When tungsten-site magnesium in monoclinic WAlO4 (space group No. 12) (25% Mg) is calculated with LMBJ, the total magnetic moment per cell is 0.000 μ_B and the largest atomic spin magnetic moment is 0.000 μ_B.
We ran r2SCAN on the tetragonal Ta2W3(1 0 1) surface (space group No. 123) (12.5 Å film) and found that its mean NN distance is 2.699 Å, its geometric slab thickness excluding atomic radii is 11.73 Å and its smallest interatomic separation is 2.549 Å.
When CdP2 (P43212) is measured, the band gap is 2.02 eV (single crystal, 293 K). We ran PBEsol on alpha-CdP2 and found that its calculated maximum gap around the Fermi energy is 1.345 eV and its calculated ε(lowest unoccupied) − ε(highest occupied) is 1.345 eV.
We ran PBEsol on B5P2AsBiSb (space group P1) and found that its volume is 14.5 Å3/atom.
When the monoclinic NaGaAs(0 0 1) surface (space group No. 12) (14.2 Å film) is calculated with r2SCAN, the ionization energy is 3.01 eV.
When orthorhombic AgPSe (space group No. 62) is calculated with PBEsol (remark: doubtful: the average over energy may be far from the value at the Fermi level itself, and can even change the other way), the near-Fermi-level density of states (DOS, window half-width ≈ 0.4 eV) is 0.166 states/eV per atom.
When a neutral missing oxygen atom (site 2 of 4) in monoclinic Mg2GeSi2O8 (space group No. 12) (26-atom cell) is calculated with DSH, the calculated maximum gap around the Fermi energy is 6.699 eV and the calculated ε(lowest unoccupied) − ε(highest occupied) is 6.699 eV.
We ran WC on a neutral missing carbon atom in rhombohedral YC3O6H3 (space group No. 160) (26-atom cell) and found that its calculated ε(lowest unoccupied) − ε(highest occupied) is 0.588 eV.
We ran TASK on a (10-10) film of Zr3CoNi2Al3 (about 12 Å thick (on the ordered crystal's own axes), with Pt for the outermost Ni) and found that its calculated energy gap is 0.00 eV.
When Mo substituting for W (site 1 of 2) in W2Ru5Co (space group Amm2) (1 in 8) is calculated with HSE06 (remark: doubtful: it includes the strain energy of another functional's geometry), the substitution energy is 0.09 eV.
We ran HSEsol on the orthorhombic La2PtPd2(0 0 1) surface (space group No. 71) (12.1 Å film) and found that its work function is 2.29 eV.
We ran PBEsol on the (11-20) surface of InAsF6 (space group R-3) (3.8 Å film) and found that its ionization energy is 7.85 eV.
We ran r2SCAN on aluminum-site nickel (10-fold site) in orthorhombic Zr2Al3 (space group No. 43) (1 in 18) and found that its near-Fermi-level density of states (DOS, window half-width ≈ 0.4 eV) is 0.592 states/eV per atom.
We ran r2SCAN on silicon-site germanium (next to 5 Si, 4 V and 1 W) in tetragonal VW2MoSi8 (space group No. 123) (1 in 32) and found that its unit cell dimension a is 3.190 Å, its cell parameter along the c axis is 15.62 Å, its average bond length at the dopant site (10 nearest neighbors) is 2.610 Å and its relative change in mean atomic volume is 0.406 %.
When a neutral missing titanium atom in trigonal NaTi2Cl6 (space group No. 162) (27-atom cell) is calculated with r2SCAN, the average outward breathing displacement of the defect's nearest neighbours is 0.131 Å and the maximum change in position of a host atom is 0.194 Å.
When a neutral missing zinc atom in tetragonal Pt9Pd2Zn (space group No. 123) (48-atom cell, from the pure elements) is calculated with BEEF-vdW (remark: doubtful: it includes the strain energy of another functional's geometry), the formation energy E_f is 1.81 eV.